Compound, Space group, Case, Functional, Remark, Result, measured
USbTe, I4/mmm, -, r²SCAN, -, average DOS within approximately ±0.2 eV of the Fermi level 0.777 states/eV per atom; spin polarization near the Fermi level 84.49 %; largest atomic spin magnetic moment 2.685 Bohr magnetons, "USbTe (tetragonal P4/nmm): ordered moment 1.93 μB (single crystal, for U, magnetization)"
B5PN2Sb2, I-4m2, -, GGA-PBEsol, -, average DOS within approximately ±0.2 eV of the Fermi level 0.039 states/eV per atom, -
MnP-type NiSi, Pnma, +1.8% shear strain between [001] and [100], HSE, -, average DOS within approximately ±0.2 eV of the Fermi level 0.183 states/eV per atom, -
TaPt2S3Se3, P3m1, -, r2SCAN+D3(BJ), -, average DOS within approximately ±0.2 eV of the Fermi level 0.243 states/eV per atom, -
Sc2PSe, "Pmmn, no. 59", -, HSE, -, average DOS within approximately ±0.2 eV of the Fermi level 0.255 states/eV per atom; G_VRH 64.64 GPa; Young's modulus (Voigt–Reuss–Hill average) 157.9 GPa; Voigt-Reuss-Hill Poisson ratio ν_VRH 0.222; isotropic aggregate V_P 6.505 km/s; polycrystalline shear wave velocity 3.889 km/s, -
YNbGe, I4/mmm, -, LDA, -, average DOS within approximately ±0.2 eV of the Fermi level 1.135 states/eV per atom, -
CsHfSb, "P4/nmm, no. 129", -, LDA (VWN), -, average DOS within approximately ±0.2 eV of the Fermi level 1.071 states/eV per atom, -
TaCo4Al5, "P4/mmm, no. 123", biaxially strained by +0.5% in the (001) plane, AM05, -, average DOS within approximately ±0.2 eV of the Fermi level 0.512 states/eV per atom, -
Ru4Pd4Ni, "I4/mmm, no. 139", cell parameters taken from Fe4Pd4Ni, GGA-PBEsol, -, average DOS within approximately ±0.2 eV of the Fermi level 1.331 states/eV per atom, -
cubic Laves phase ScNi2, -, -, optPBE-vdW, -, average DOS within approximately ±0.2 eV of the Fermi level 0.749 states/eV per atom, -
TiFe2Ga, Fm-3m, +1.5% biaxial strain in the (001) plane, r²SCAN, "doubtful: the cells may differ in a second way, such as a distortion that only some of them made, so their differences needn't come from the stated change", average DOS within approximately ±0.2 eV of the Fermi level 0.947 states/eV per atom, -
ScAs, "Pm-3m, no. 221", cell parameters taken from ScSb, GGA-PBEsol, -, average DOS within approximately ±0.2 eV of the Fermi level 0.930 states/eV per atom, -